First-principles data

[PBE] AlInGaP2As (space group Pmm2), superlattice with 2/2 periodicity: average volume per atom = 24 A^3/atom
[r2SCAN] HfZrSn2O8 (space group P-1), 1 + 1 superlattice: average volume per atom = 12 A^3/atom
[PET-OMat-S (machine-learned potential)] α-Ge: average volume per atom = 24 A^3/atom; vs experiment: volume = 22.63 Å³/atom (298 K, diffraction)
[LDA] Li6O2BrCl (space group P4/mmm), 2 + 2 superlattice: average volume per atom = 11 A^3/atom